{"compound": "ZnCo2O4", "space_group": "Fd-3m, No. 227", "method": "PBEsol", "highest phonon at Γ with LO-TO splitting [cm⁻¹]": 698}
{"compound": "ZnSnSb2", "space_group": "I-42d, No. 122", "measured": "a = 6.273, c = 12.546 Å (chalcopyrite, 298 K)", "method": "HSE06", "lattice constant a [Å]": 6.321, "lattice constant c [Å]": 12.680}
{"compound": "ThSi", "space_group": "Pnma, No. 62", "measured": "volume = 24.08 Å³/atom (diffraction)", "method": "MS2", "volume [Å³/atom]": 23.6}
{"compound": "VOCl", "space_group": "Pmmn, No. 59", "measured": "volume = 16.44 Å³/atom (diffraction)", "method": "r2SCANh", "volume [Å³/atom]": 17.0}
{"compound": "B1 NbC", "measured": "zone-centre TO phonon = 17 THz (zone-centre optical mode, TO and LO not distinguished)", "method": "PET-OMAD, harmonic, on a structure that the potential relaxed and DFT didn't", "remark": "without LO-TO splitting", "highest zone-center phonon frequency [cm-1]": 519}
{"compound": "tetragonal BaMoO4", "system": "geometry: r2SCAN", "measured": "optical gap = 4.3 eV (scheelite, powder, solid-state synthesis at 900 C, crystallite size 154 nm, UV-Vis absorption)", "method": "PBE0", "calculated band gap [eV]": 6.36}
{"compound": "rhombohedral PrAlO3", "method": "PBE0", "remark": "4f levels left out", "calculated band gap [eV]": 6.28}
{"compound": "cubic FeGe", "measured": "volume = 12.89 Å³/atom (diffraction)", "method": "r²SCAN", "volume [Å³/atom]": 13.2}
{"compound": "SmCrO3", "space_group": "Pnma", "method": "r2SCANh", "Debye temperature [K]": 560}
{"compound": "Sr2PbO4-type Cd2SnO4", "system": "geometry: r2SCAN", "method": "mBJ", "calculated least direct gap [eV]": 2.54}
{"compound": "Ag2MoI4O14", "space_group": "C2/c", "system": "on the r2SCAN structure", "method": "mBJ", "calculated least direct gap [eV]": 1.88}
{"compound": "Li", "space_group": "Im-3m", "measured": "a = 3.479 Å", "method": "RPBE", "lattice constant a [Å]": 3.480}